MgLa4Cu in P4/mmm by PBEsol (remark: doubtful) -> density of states within about 0.2 eV of the Fermi level 1.113 states/eV per atom
MgAgPdZn in F-43m by LDA -> calculated band gap 0.0 eV
RuRhInSn in F-43m by HSE06 -> density of states within about 0.2 eV of the Fermi level 0.343 states/eV per atom, mean Fermi velocity 4.696 10⁵ m/s, shear modulus (Hill average) 63.58 GPa, Young's modulus (Hill average) 171.1 GPa, elastic constant C11 265.5 GPa, elastic constant C12 144.4 GPa
Zr₂NbAu in P4/mmm by r²SCAN-L -> volume 20 Å³/atom
ordered Sc₂Se₂.₅S₀.₅ in Pm by r2SCAN -> mean electronic relative permittivity 7.561, long-wavelength refractive index (mean over directions) 2.750
Fr2LuAgI2Br4 in I4/mmm by r2SCAN -> hole mass (harmonic mean over directions) 0.594 m_e, highest zone-centre vibration of the computed cell 168.7 cm⁻¹
Mg2NbRh4In in P4/mmm by PBEsol -> volume 15 Å³/atom
InBrCl₂ in P1 by rVV10 -> highest zone-centre vibration of the computed cell 257.7 cm⁻¹, energy of mixing from InCl3 and InBr3 in the C2/m structure 2.282 meV/atom
Na₃Li₂InO₄ in C2 by r2SCAN -> mean electron effective mass 0.42 m_e
ZrV₂Ru₃ in P4/mmm by r²SCAN+SOC -> formation energy -0.4 eV/atom
Ti₃NbAl₂N₂ in P3m1 by WC (remark: doubtful: it includes the strain energy of another functional's geometry) -> formation energy -1.3 eV/atom
Ca₄LaYSe₆ in C2/m by PBEsol -> volume 25 Å³/atom
chalcopyrite CuGaTe2 in I-42d, +1.5% uniaxial strain along [001], other dimensions held by r2SCAN -> calculated smallest direct gap 0.660 eV; vs experiment: unstrained CuGaTe2 (chalcopyrite, I-42d): band gap 1.23 eV
Ca₆SeSTe₄ in C2/m by PET-MAD-S 1.6 (machine-learned potential) -> bulk modulus 44 GPa
HfSi5C6 in R3 by DSH -> calculated smallest direct gap 3.184 eV
Cd₂AgZn in P4mm by r2SCAN -> resistivity times mean free path, ρλ (in the basal plane) 9.813 10⁻¹⁶ Ω m², resistivity times mean free path, ρλ (along c) 9.865 10⁻¹⁶ Ω m²
Na₂Li₂SnO₄ in C2/m, -1.5% [100] uniaxial strain by r2SCAN -> lowest optical phonon at the zone centre (negative if imaginary) 162.2 cm⁻¹, mean electronic relative permittivity 2.965, long-wavelength refractive index (mean over directions) 1.722
K₂MgGeSe₄ in I-42m by PBEsol -> static dielectric constant 9
Ti₂PtPd in Cmmm by EAM (force field) -> lowest optical phonon at the zone centre (negative if imaginary) 58.99 cm⁻¹
Cs₂HgClBr₃ in Immm, +1% (100) biaxial strain by HSE06 -> calculated smallest direct gap 3.087 eV
NiGaGe in P4/nmm by HSE06 -> density of states within about 0.2 eV of the Fermi level 0.262 states/eV per atom
BiTlF₆ in R-3, +2.4% biaxial strain in (10-10), no Poisson relaxation by HSE06 -> calculated smallest direct gap 4.246 eV
L12 Pt₃In by r²SCAN+rVV10 -> calculated band gap 0.0 eV; vs experiment: band gap 0 eV (Cu3Au type, a metal, no gap)
Nb₃CN₂ in I4/mmm by PBEsol -> bulk modulus 322 GPa
Bi₂S₂Te in I4/mmm by HSE06 -> volume 27 Å³/atom
LaLuTa₂O₈ in C2 by r2SCAN (remark: doubtful) -> mean electron effective mass 1.56 m_e
AlB2P2As in I-4m2, +3% biaxial strain in the (100) plane by r2SCAN -> volume 16 Å³/atom
BaPtAl₂ in R-3m by PBEsol -> phonon-limited resistivity at 300 K 40 μΩ cm
CoFI in P2₁/m by r2SCAN -> net magnetic moment 1.0 μB/atom
BaAu2O4 in I41/a, +1.2% uniaxial strain along [001] by r2SCAN -> lattice constant a 6.439 Å, lattice constant c 10.39 Å, density 9.175 g/cm³, mean distance to the nearest neighbour 2.118 Å, shortest distance from Ba to its first shell of neighbours 2.759 Å, longest distance from Ba to its first shell of neighbours 2.782 Å; vs experiment: unstrained BaAu2O4 (I41/a): a = 6.43, c = 10.251 Å (diffraction)
In₂Ga₄P₃Sb₃ in P3m1 by r²SCAN+SOC -> formation energy -0.3 eV/atom
CsHg2 in Imma by r2SCAN -> lowest optical phonon at the zone centre (negative if imaginary) 18.40 cm⁻¹